Calculated properties

* Na2MnO2F (C2/m): r2SCAN meta-GGA largest spin moment on one atom 3.720 μB
* NaBiTe2 (P3m1, No. 156), on the lattice of CuBiTe2: DFT (PBE) mean distance to the nearest neighbour 2.737 Å, mean distance from the Na site to its 4 nearest neighbours 2.722 Å
* ordered LuGa0.5Al0.5O3 (P-6m2, No. 187): DFT-LDA lattice constant a 3.371 Å, lattice constant c 11.49 Å, density 7.965 g/cm³, mean distance to the nearest neighbour 1.941 Å
* ScInSe2Te (R3m, No. 160): r2SCAN+rVV10 hole mass (harmonic mean over directions) 0.360 m_e
* PbSnO2 (Cmc21, No. 36): HSE06 hybrid DFT theoretical band gap 2.24 eV
* Sn2Cd2SSe3 (Pm), at 2 GPa: SCAN density of states within about 0.2 eV of the Fermi level 0.102 states/eV per atom
* Sn2CGe (Pmm2), at 1.5 GPa: r2SCAN meta-GGA density of states within about 0.2 eV of the Fermi level 0.267 states/eV per atom, mean Fermi velocity 8.260 10⁵ m/s
* NbSnS4, 2D slab, +1.5% uniaxial strain in its plane, at right angles to a shortest lattice vector: DFT (PBEsol) work function 5.72 eV
* ScAl3C3 (P63/mmc, No. 194), +2.25% biaxial strain in the (0001) plane: BLYP lowest optical phonon at the zone centre (negative if imaginary) -74.57 cm⁻¹
* wurtzite AlN (P63mc), -1.5% uniaxial strain along [11-20]: DFT (PBEsol) lattice constant a 3.112 Å, lattice constant c 4.999 Å, density 3.278 g/cm³, mean distance to the nearest neighbour 1.884 Å, shortest distance from Al to its first shell of neighbours 1.884 Å, longest distance from Al to its first shell of neighbours 1.902 Å; vs measured: unstrained AlN (wurtzite, P63mc): a = 3.112 Å (300 K), density = 3.25 g/cm³ (300 K)
* WO3 (Pm-3m), -1% biaxial strain in the (001) plane: rSCAN energy relative to the unstrained cell 6.839 meV/atom, mean in-plane stress, positive in tension -7.522 GPa
* Ga2BP3 (P3m1, No. 156): DFT (PBEsol) (remark: doubtful) mean electronic relative permittivity 10.75, long-wavelength refractive index (mean over directions) 3.278
* SrAg4Bi2 (R-3m, No. 166): DFT (PBE) volume 25.3 Å³/atom
* ordered MgSn0.5Ge0.5O3 (R3, No. 146), -1.6% uniaxial strain along [1-100]: DFT (PBEsol) energy relative to the unstrained cell 2.288 meV/atom, uniaxial stress, positive in tension -4.146 GPa
* CdSnO2 (P4mm, No. 99): DFT-LDA volume 15.9 Å³/atom
* MgB2Si2 (Pnnm, No. 58): DFT (PBEsol) density of states within about 0.2 eV of the Fermi level 0.248 states/eV per atom
* ScNbO4 (P-4m2): r2SCAN meta-GGA theoretical smallest direct gap 2.572 eV; vs measured: ScNbO4 (P2/c): optical gap = 4.8 eV (from a fit with excitons, not a Tauc plot, at room temperature, by diffuse reflectance, on a powder)
* Pb4HgSnSe6 (P-3m1): DFT-LDA (remark: doubtful: it includes the strain energy of another functional's geometry) formation energy -0.50 eV/atom
* CoPtNi2 (C2/m, No. 12): EAM (force field) volume 11.6 Å³/atom
* Na6Cl5Br (Cmmm, No. 65), -1.5% biaxial strain in the (010) plane, other dimensions held: r2SCAN meta-GGA theoretical band gap 5.71 eV
* HfS2 (Pa-3, No. 205): GLLB-SC theoretical smallest direct gap 1.695 eV
* MnFePt6 (P4/mmm), +1.5% biaxial strain in the (100) plane, other dimensions held: DFT (PBEsol) largest spin moment on one atom 3.791 μB
* ordered PbZr0.6Ti0.4O3 (R3m, No. 160): rSCAN theoretical band gap 3.04 eV
* SnZrGe2Si2N8 (Pm), -3% biaxial strain in the (010) plane: PET-OMAD-S (machine-learned potential) volume 12.5 Å³/atom
* LaYO3 (P3m1): HSE06@PBE theoretical smallest direct gap 6.224 eV
* α-NiS (P63/mmc, No. 194): DFT (PBE) (remark: doubtful: it includes the strain energy of another functional's geometry) formation energy -0.31 eV/atom; vs measured: formation enthalpy = -92.8 kJ/mol, or -0.481 eV/atom (NiAs type, 298 K)
* PtGe3S2Se2 (Imm2, No. 44): MACE-MPA-0 (machine-learned potential) formation energy -0.13 eV/atom
* Mg2HfSiO6 (R3, No. 146): DFT (PBEsol) lowest optical phonon at the zone centre (negative if imaginary) 181.9 cm⁻¹
* MnFe2Co4Ni5 (Pmm2, No. 25), +1.6% biaxial strain in the (001) plane: MEAM (force field) volume 11.4 Å³/atom
* NiFe (Pm-3m, No. 221): r2SCAN meta-GGA density of states within about 0.2 eV of the Fermi level 1.308 states/eV per atom, mean Fermi velocity 2.911 10⁵ m/s, spin polarisation near the Fermi level -77.55 %, largest spin moment on one atom 3.113 μB; vs measured: Fe0.5Ni0.5 (alloy, Fm-3m): ordered moment = 2.54 μB (single crystal, for Fe, 300 K, disordered, neutron scattering)
* PdAuSn8 (C222, No. 21): SevenNet-0 (machine-learned potential) volume 25.6 Å³/atom
* Li2TaAsO6 (R3, No. 146): DFT (PBEsol) volume 9.6 Å³/atom